Calculated properties

formula & symmetry & case & theory & remark & result & lab value \\
\hline
indium aluminum arsenide In₂AlAs₃ & P3̄m1 & - & r²SCAN & - & average volume per atom 21.3 Å³ per atom & - \\
T′-phase CuLa₂O₄ & - & sheared by +1.8% between the [001] and [110] axes & GGA-PBEsol & - & N(E) within ~0.2 eV of EF 0.143 states/eV per atom; E_strained − E_unstrained 0.672 meV/atom; shear stress τ 0.854 GPa & - \\
MnTl12 & Im-3 & - & SevenNet-l3i5 (machine-learned potential) & - & average volume per atom 30.6 Å³ per atom & - \\
Lu-Ni compound LuNi₂ & Fd3̄m & constrained to the ScNi₂ lattice & r²SCAN & - & computed band-gap energy 0.00 eV & - \\
iridium nickel silicide IrNiSi & P4/nmm & - & RPA@r²SCAN & - & formation enthalpy -0.41 eV per atom & - \\
Cu-Pt-Ni-Al compound Cu₂PtNiAl₄ & Fmm2 & - & MACE-MPA-0 (machine-learned potential) & - & VRH shear modulus G 37.67 GPa; VRH Young's modulus 104.3 GPa; maximum phonon frequency at Γ (simulation cell) 337.9 1/cm; energy relative to the P4/mmm ordering -7.177 meV/atom; Hill-averaged Poisson ratio 0.385; longitudinal acoustic velocity (polycrystalline average) 5.109 km s⁻¹ & - \\
vanadium oxide VO₂ & C2/m & - & MACE-MPA-0 (machine-learned potential) & - & average volume per atom 11.0 Å³ per atom & VO2 (P21/c): volume = 9.79 Å³/atom (diffraction) \\
ytterbium iron germanide YbFe₂Ge₂ & I4/mmm & spins antiparallel between neighbouring (001) planes & r²SCAN & - & average volume per atom 16.5 Å³ per atom & - \\
MoRu4Co3 & Cmm2 & at 1.5 GPa & PBEsol+DMFT & - & largest screened d-shell local moment in the paramagnetic phase 0.342 Bohr magnetons; max. d-shell μ_inst 1.770 Bohr magnetons; quasiparticle mass enhancement 1.422 & - \\
YWO4 & I41/a & at 9 GPa & PET-OMat-S (machine-learned potential) & - & average volume per atom 11.5 Å³ per atom & - \\
hexagonal MoSi₂ & - & -1.5% [112̄0] uniaxial strain, lateral dimensions fixed & Hartree-Fock & - & optical transition energy (median) 9.900 eV & - \\
Bi2Te3 & C2 & - & r²SCAN+rVV10 & - & average volume per atom 36.0 Å³ per atom & Bi2Te3 (R-3m): volume = 33.95 Å³/atom (diffraction) \\
chromium platinum nickel phosphide CrPt₄NiP & P4/mmm & - & r²SCAN & - & average volume per atom 14.4 Å³ per atom & - \\
Hf-In-Bi compound Hf₆InBi & Pm3̄ & - & GGA-PBEsol & - & average volume per atom 21.4 Å³ per atom & - \\
bismuth gallium tungsten oxide BiGaWO₆ & P312 & - & HSE & doubtful: two programs disagree under PBEsol & mean nearest-neighbor separation 1.976 Å; mean W-site bond distance (CN = 6) 1.918 Å & - \\
C₁₆H₁₆N₂S₄ & P1̄ & - & HSE06+D3(BJ) & - & computed Eg (direct) 2.936 eV & - \\